DFT results

According to MACE-MPA-0 (machine-learned potential), AuIn (space group #221) has an average volume per atom of 21.2 Å³/atom.
According to HSE06@PBE, ordered Hf0.25Zr0.75O2 (space group #115) (uniaxial ε_[001] = +3.6%, ε⊥ = 0) has a calculated minimum direct band gap of 6.234 eV.
According to PBE, perovskite LaLuO3 (uniaxially strained by +3% along [010]) has a cell parameter a of 5.966 angstrom, a b lattice parameter of 8.651 angstrom, a length of lattice vector c of 5.774 angstrom, a D_calc of 8.065 g/cm3, a ⟨dNN⟩ of 2.248 angstrom and a minimum first-shell distance around Lu of 2.190 angstrom.
At the LDA level, 2H-CuInO2 (space group P63/mmc) (-2.4% biaxial strain in the (0001) plane) shows an average volume per atom of 12.8 Å³/atom. Measurements on unstrained CuInO2 (R-3m) find a volume of 13.60 Å³/atom (diffraction).